First-principles data

Task: estimate the TASK result for Fe5Si7 in I4mm (-1% biaxial strain in the (001) plane).
Answer: density of states within about 0.4 eV of the Fermi level 0.528 states/eV per atom, spin polarisation near the Fermi level -64.62 % and largest spin moment on one atom 1.423 μB

Task: estimate the PBEsol+DMFT result for Ru4CoNi3 in Imm2.
Answer: calculated band gap 0.00 eV

Q: What does DFT (r2SCAN) give for NiCu4Al2 in R-3m (+1.6% uniaxial strain along [11-20])?
A: The density of states within about 0.2 eV of the Fermi level is 0.355 states/eV per atom, the energy relative to the unstrained cell is 0.900 meV/atom and the uniaxial stress, positive in tension is 1.688 GPa.

Q: What does PBEsol+DMFT give for MnCoPd2Ni2 in P2/m?
A: The largest lasting moment of a d shell in the paramagnet is 3.623 μB and the largest instantaneous moment of a d shell is 3.768 μB.

Q: What does PET-OMat-S (machine-learned potential) give for PuOs2Ge2 in I4/mmm?
A: The shear modulus (Hill average) is 57.01 GPa, the Young's modulus (Hill average) is 151.8 GPa, the elastic constant C11 is 205.2 GPa, the elastic constant C12 is 102.5 GPa, the elastic constant C13 is 128.5 GPa and the elastic constant C33 is 229.9 GPa.

Task: estimate the rev-vdW-DF2 result for GaAlS3 in Cmc21 (-0.75% biaxial strain in the (010) plane).
Answer: calculated smallest direct gap 2.598 eV

Q: What does PBEsol+DMFT give for FeIr3 in I4/mmm?
A: The largest lasting moment of a d shell in the paramagnet is 1.527 μB, the largest instantaneous moment of a d shell is 2.292 μB and the mass enhancement of the quasiparticles is 2.092.

Task: estimate the hybrid DFT (HSE06) result for GaAl3P2Sb2 in Amm2 (-2% uniaxial strain along [001]).
Answer: mean electron effective mass 0.20 m_e

Q: What does DFT (PBEsol) give for IrCo2Pt2 in P4/n?
A: The volume is 13.1 Å³/atom.

Q: What does MACE-MPA-0 (machine-learned potential) give for CrGa in Pm-3m (+0.8% uniaxial strain along [111])?
A: The energy relative to the unstrained cell is 0.514 meV/atom and the uniaxial stress, positive in tension is 1.400 GPa.

Task: estimate the DFT (r2SCAN) result for YCo2Si2 in Fmmm (on the lattice of UCo2Si2).
Answer: density of states within about 0.4 eV of the Fermi level 0.535 states/eV per atom

Q: What does DFT (r2SCAN) give for Pb2HgSe2Te in Cm?
A: The lowest optical phonon at the zone centre (negative if imaginary) is 29.87 cm⁻¹.

In the lab, Al (Fm-3m) shows a volume of 16.60 Å³/atom (diffraction).
Q: What does DFT (PBEsol) give for Al in P6/mmm?
A: The volume is 16.9 Å³/atom.

Q: What does SOGGA give for LuY2Fe9 in R-3m?
A: The calculated band gap is 0.00 eV.

Q: What does PET-OMat-S (machine-learned potential) give for InGaAs2 in Pmm2?
A: The volume is 21.7 Å³/atom.

Q: What does DFT (r2SCAN) give for N-Nb2O5 (+2% biaxial strain in the (001) plane, other dimensions held)?
A: The energy relative to the unstrained cell is 15.04 meV/atom and the mean in-plane stress, positive in tension is 8.092 GPa.